Simulation summary

Compound	Space group	Method	Volume [A^3/atom]	expt.
beta-Ga2O3	C2/m	HSE06+D3	10.3	volume 10.44 Å³/atom (273 K, diffraction)
α-SnO	-	PBE0	18.1	volume 18.13 Å³/atom (296 K, diffraction)
SbF3	Ama2	PBEsol	16.3	volume 16.76 Å³/atom (diffraction)
Cr2SiO4	Fddd	vdW-DF2	11.8	volume 10.89 Å³/atom (diffraction)
Heusler Co2FeGe	Fm-3m	MACE-MPA-0 (a learned potential that was trained on PBE), at its own relaxed structure and not DFT's	11.8	-
CsBiGeS4	P2_1/c	HSEsol	28.4	volume 28.72 Å³/atom (153 K, diffraction)
Li3Al2	R-3m	r2SCAN+D4	16.0	-
AlH3	R-3c	BEEF-vdW	9.0	AlH3 (Pnnm): volume 9.52 Å³/atom (293 K, diffraction)
LaCuOSe	P4/nmm	BLYP	19.6	volume 18.19 Å³/atom (diffraction)
uvarovite (Ca3Cr2Si3O12)	-	BEEF-vdW	11.2	volume 10.79 Å³/atom (diffraction)
L12 ScAl3	-	PET-OMATPES (a learned potential that was trained on r2SCAN), at its own relaxed structure and not DFT's	17.1	-
vysotskite (PdS)	-	OFR2	17.1	volume 17.08 Å³/atom (diffraction)
CuNb3O8	P2_1/c	r2SCAN+D3	11.4	volume 11.67 Å³/atom (diffraction)
TlAsSe2	P2_1/c	r2SCAN+rVV10	27.4	volume 27.29 Å³/atom (293 K, diffraction)
wurtzite CdS	P6_3mc	revPBE	26.8	volume 25.12 Å³/atom (diffraction)
B1 RbH	-	PBE	27.7	volume 27.50 Å³/atom (diffraction)
BaSn5	P6/mmm	r2SCAN+rVV10	29.7	-
TlAgSe2	P-31m	AM05	27.7	volume 28.01 Å³/atom (diffraction)
KAsSe2	Cc	LDA	27.9	KAsSe2 (P1): volume 30.79 Å³/atom (diffraction)
pyrite-type RuS2	Pa-3	PBE0	14.6	volume 14.72 Å³/atom (diffraction)
LaRu4P12	Im-3	r2SCAN+D3	15.3	-
Ca12Al14O33	I-4	r2SCAN+D3	14.4	-
Y3Ga5O12	Ia-3d	PBE0	11.6	volume 11.55 Å³/atom (diffraction)
EuB6	Pm-3m	r2SCAN+D3	10.1	volume 10.51 Å³/atom (diffraction)
Ba(N3)2	P2_1/m	B3LYP	17.1	-
C15 YIr2	Fd-3m	vdW-DF-cx	17.6	volume 17.75 Å³/atom (diffraction)
Fe7C3	Pnma	BEEF-vdW	9.2	volume 9.31 Å³/atom (diffraction)
P-phase NaNbO3	-	PBE+D3	11.9	volume 11.88 Å³/atom (diffraction)
B2 NiGa	-	MS2	11.8	volume 12.02 Å³/atom (diffraction)
eitelite Na2Mg(CO3)2	-	r2SCAN+D3	10.2	volume 10.52 Å³/atom (diffraction)
Sc5Ge3	P63/mcm	RPBE	20.9	-
RbSb	P2_12_12_1	revPBE+D3	41.6	volume 42.17 Å³/atom (diffraction)